At the HSE06 level, scandium tantalum phosphide (ScTaP2) [No. 166] shows a lowest Γ-point phonon frequency excluding acoustic modes (imaginary reported as negative) of 130.2 cm-1.

At the PBEsol level, MgSiO3 post-perovskite [Cmcm] shows an E_f of -2.74 eV/atom. Experimentally, MgSiO3 (I) has a formation enthalpy of -1548.9 kJ/mol (298.15 K, HF solution calorimetry).

At the MACE-MPA-0 (machine-learned potential) level, intermetallic CuAg8 [No. 139] shows a volume of 17.4 Å3/atom.

At the PBEsol level, tungsten tin oxide (WSnO4) [No. 52] (+0.5% biaxial strain parallel to (001)) shows an energy relative to the unstrained structure of 0.318 meV/atom and an avg. in-plane stress (+ = tension) of 0.716 GPa.

According to r²SCAN, intermetallic Ta4Ti3 [No. 191] has a lowest Γ-point phonon frequency excluding acoustic modes (imaginary reported as negative) of 50.13 cm-1.

At the r²SCAN level, L12 ZrRh3 [Pm-3m] shows a volume of 15.2 Å3/atom. When it is measured, the volume is 14.68 Å³/atom (diffraction).

According to SOGGA, TiTaNbRu3 [P3m1] has a volume of 14.9 Å3/atom.

At the r2SCAN+rVV10 level, Al6P2As3Sb [No. 25] shows a theoretical energy gap of 0.90 eV.